Calculated properties

When LiMgPt2 in Fm-3m is calculated with r2SCAN meta-GGA, the E_f is -0.73 eV/atom. When Cs2PoO3 in P21/c, No. 14 is calculated with DD-r²SCANH with spin-orbit coupling, the DD-r²SCANH direct–fundamental gap difference E_g,dir − E_g is 0.00 eV. When NaGa2Al2 in I4/mmm is calculated with DFT-LDA, the volume is 18.7 Å³ per atom. When yttrium monosilicide in Pnma, No. 62 is calculated with r2SCAN meta-GGA, the volume is 24.7 Å³ per atom. When cesium tellurite in P321, No. 150 is calculated with r2SCAN meta-GGA (remark: without LO-TO splitting), the highest phonon wavenumber at q = 0 (without LO–TO splitting) is 764 cm-1. When BaSn3 in Pm-3m is calculated with r2SCAN meta-GGA, the magnetization M is 0.00 μB/atom. We ran a calculation of effective masses (r²SCAN on HSE06's structure, without spin-orbit coupling) on Zn2SiO4 in I-42d and found that its hole effective mass in the lightest direction is 4.52 m_e, its m_h* along the heaviest direction is 8.96 m_e, its VB1–VB2 splitting at the VBM is 0.14 eV, its minimum interband spacing to the next-higher band over near-edge electron states is 3.76 eV and its closest approach in energy of the top valence band to the next lower band around the VBM is 0.02 eV. When stibioclaudetite (SbAsO3) in P21/c is calculated with r²SCAN, on the structure from HSE06+D3, the ε_∞ (r2SCAN) is 4.30. We ran HSE06 hybrid DFT on LiSc(CN2)2 in C2/m, No. 12 and found that its computed energy gap is 3.68 eV. When mercurous oxide in C2/c, No. 15 is calculated with r2SCAN meta-GGA, the calculated density is 11.27 g/cm3 and the energy of cohesion is 1.50 eV/atom. We ran r²SCAN+D4 on SiAsBr in P3m1, No. 156 and found that its computed energy gap is 2.09 eV. We ran PBEsol, from the optical spectrum on Th3GeC2 in P63/mmc, No. 194 (wavelength: 633, thickness: 10) and found that its free-carrier plasma energy is 3.28 eV. When Cs2HgPdBr6 in I4/mmm, No. 139 is calculated with r²SCAN+rVV10, the magnetization M is 0.00 μB/atom. We ran isotropic Eliashberg theory in PBEsol on LaAg5 in F-43m, No. 216 and found that its superconducting T_c within the isotropic approximation to Eliashberg theory is 0.0 K. When Ca2WO5 in C2/c, No. 15 is calculated with r2SCAN meta-GGA, the volume is 12.3 Å³ per atom. We ran r²SCAN+rVV10 on Ra2Pd3 in Immm, No. 71 and found that its magnetization M is 0.00 μB/atom. We ran r²SCAN+rVV10 on Th2SiO6 in C2, No. 5 and found that its volume is 13.4 Å³ per atom. When ErNb4C5 in I4/m is calculated with linear response in r²SCAN, the electron-phonon coupling strength is 0.86. We ran r2SCAN meta-GGA on strontium tellurite in P21/m, No. 11 and found that its volume is 16.6 Å³ per atom. As measured, SrTeO3 (C2) has a volume of 17.89 Å³/atom (295 K, diffraction). When ReCu3Al2 in P4/nmm, No. 129 is calculated with r²SCAN+rVV10, the volume is 12.6 Å³ per atom. When ZnGeTe2 in P3m1 is calculated with r²SCAN+rVV10, the E_f is -0.24 eV/atom. We ran r²SCAN+rVV10 on sodium hydroxide in P4/nmm, No. 129 and found that its E_f is -1.44 eV/atom. Measurements on NaOH (rhombic, Cmcm) find a formation enthalpy of -425 kJ/mol (298 K). We ran PET-OMAD, harmonic (on a structure that the potential relaxed and DFT didn't) on RbInP2Se6 in P312 (element: Rb) and found that its MLIP-predicted lowest ω_opt(Γ) (< 0 if imaginary) is -47 cm-1, its highest Γ-point phonon frequency without LO-TO splitting (machine-learning potential) is 446 cm-1, its lowest cell-doubling zone-boundary phonon frequency (MLIP, imaginary modes shown as negative) is -48 cm-1, its largest imaginary phonon frequency from a machine-learning potential (given as negative, 0 if none) is -48 cm-1 and its highest phonon frequency from a machine-learned interatomic potential is 454 cm-1. When MgCd(SCN)4 in I-4, No. 82 is calculated with DD-r²SCANH with spin-orbit coupling, the DD-r²SCANH direct–fundamental gap difference E_g,dir − E_g is 0.13 eV. We ran r²SCAN+rVV10 on La3MgSb5 in P63/mcm, No. 193 and found that its magnetization M is 0.00 μB/atom. When SbBO3 in P21/c, No. 14 is calculated with r2SCAN meta-GGA (remark: without LO-TO splitting), the highest phonon wavenumber at q = 0 (without LO–TO splitting) is 1389 cm-1. We ran r2SCAN meta-GGA on Ba3ReN4I in I4/mcm, No. 140 and found that its magnetization M is 0.00 μB/atom. When zinc hexafluorostannate in R-3, No. 148 is calculated with r²SCAN, harmonic, the r2SCAN wavenumber of the lowest Γ-point optical phonon (negative when imaginary) is 122 cm-1, the frequency of the top phonon branch at Γ at the r2SCAN level, ignoring LO-TO splitting is 617 cm-1, the lowest phonon frequency at cell-doubling wave vectors from r2SCAN (negative values denote imaginary modes) is 55 cm-1, the frequency of the leading phonon instability in r²SCAN (negative, 0 if no mode is unstable) is 0 cm-1, the ω_max (r2SCAN) is 644 cm-1 and the average phonon frequency (r2SCAN) is 280 cm-1. When LiBa2SbTe in P-6m2, No. 187 is calculated with r²SCAN+rVV10, the E_f is -1.50 eV/atom. When ScPt in Cmcm, No. 63 is calculated with r2SCAN meta-GGA, the E_f is -1.28 eV/atom. Experiment gives ScPt (phase not stated) a formation enthalpy of -209.6 kJ/mol, or -1.086 eV/atom (298 K, high temperature calorimetry). When BaPd3HgS2 in R-3m is calculated with GGA-PBE, the volume is 23.8 Å³ per atom. When SrMgSi in P4/nmm, No. 129 is calculated with DFT-LDA, the calculated density is 3.19 g/cm3 and the density of states at the Fermi energy is 0.08 per eV per atom.